Computed values

Q: What does PET-MAD-S 1.6+D3(BJ) (machine-learned potential) give for cinnabar CdTe in P3221 (on the lattice of HgTe) (remark: doubtful)?
A: The elastic stiffness coefficient c44 is 17.61 GPa, the ν (Hill average) is 0.324, the polycrystalline P-wave velocity is 3.121 km/s, the transverse wave speed cT in a polycrystalline solid is 1.593 km/s and the elastic Debye temperature θD is 168.1 K.
Measurements on unstrained CdTe (cubic, F-43m) find a Debye temperature of 160 K. Measurements on unstrained CdTe (zincblende, F-43m) find a Poisson's ratio of 0.41, a longitudinal speed of sound of 3.4 km/s (300 K) and a transverse speed of sound of 1.7 km/s (300 K).

Task: estimate the DFT (r2SCAN) result for Li3Ag3Sn2 in Pmm2, orthorhombic ((001) biaxial strain, ε = -2%).
Answer: density of electronic states g(E) within roughly 0.2 eV on either side of the Fermi level 0.257 states/eV per atom, strain energy 4.451 meV per atom and average of the two in-plane principal stresses (tension taken as positive) -2.034 GPa

Task: estimate the rSCAN result for LuAgZnP2 in P3m1, trigonal (+2% [0001] uniaxial strain).
Answer: calculated energy band gap 0.70 eV

Task: estimate the DFT (r2SCAN) result for Pb2SnTiO6 in Pmm2.
Answer: ΔHf -2.09 eV atom⁻¹

Q: What does LAK give for Pd4GeSi in Pmn2_1, orthorhombic?
A: The density of electronic states g(E) within roughly 0.4 eV on either side of the Fermi level is 0.183 states/eV per atom.

Task: estimate the DFT (r2SCAN) result for MgZnO2 in Pmmn, orthorhombic (+3.6% axial strain along [001] at fixed cross-section).
Answer: effective mass of electrons 0.28 m_0

Q: What does DFT-PBE give for Mg2AlTaO6 in P4/mmm, tetragonal?
A: The mean atomic volume is 11.4 Å^3/atom.

Task: estimate the DFT-PBEsol result for CdZn3S4 in P3m1, trigonal.
Answer: mean atomic volume 20.5 Å^3/atom

Q: What does DFT-PBE give for NiAs-type RhBi?
A: The mean atomic volume is 21.6 Å^3/atom.
In the lab, RhBi (P63/mmc) shows a volume of 20.55 Å³/atom (diffraction).

Q: What does rev-vdW-DF2 give for TiReTe4 in P-6m2, hexagonal?
A: The ΔHf is -0.21 eV atom⁻¹.

Task: estimate the DFT-PBEsol result for SnZrO3 in R3m, rhombohedral ((0001) biaxial strain, ε = +1%).
Answer: mean atomic volume 14.6 Å^3/atom

Q: What does DFT (r2SCAN) give for half-Heusler ZrPdSn?
A: The calculated energy band gap is 0.57 eV.

Q: What does PET-OMat-S (machine-learned potential) give for VNCl in Cmmm (at 2 GPa)?
A: The mean atomic volume is 13.5 Å^3/atom.

Q: What does DFT-PBE give for In2AlAs3 in P3m1, trigonal?
A: The mean atomic volume is 27.5 Å^3/atom.

Task: estimate the PBE+D3(BJ) result for Sb2TeSe in P3m1, trigonal (biaxially strained by +2% in the (0001) plane, cell otherwise fixed).
Answer: strain energy 7.723 meV per atom and average of the two in-plane principal stresses (tension taken as positive) 2.095 GPa

Task: estimate the PBE+D3(BJ) result for w-BN in P63mc (+0.75% biaxial strain in the (0001) plane).
Answer: low-frequency dielectric constant 6.9
In the lab, unstrained BN (phase not stated) shows a static permittivity of 4.2 (ceramic, 298 K).